How well do first-principles methods describe SbAsO3 (P21/c)?

Volume. Calculations give 17.06 Å³/atom with r2SCAN+D3, 18.5 Å³/atom with DFT (PBE), 16.84 Å³/atom with r2SCAN+rVV10, 16.37 Å³/atom with rVV10, 17.15 Å³/atom with r2SCAN+D4, 16.85 Å³/atom with r2SCAN meta-GGA, 16.64 Å³/atom with HSE06+D3, 16.45 Å³/atom with MACE-MPA-0+D3(BJ) (machine-learned potential) and 16.02 Å³/atom with r2SCAN+D3(BJ). Experiment gives 16.22 Å³/atom (diffraction) and 16.33 Å³/atom (diffraction).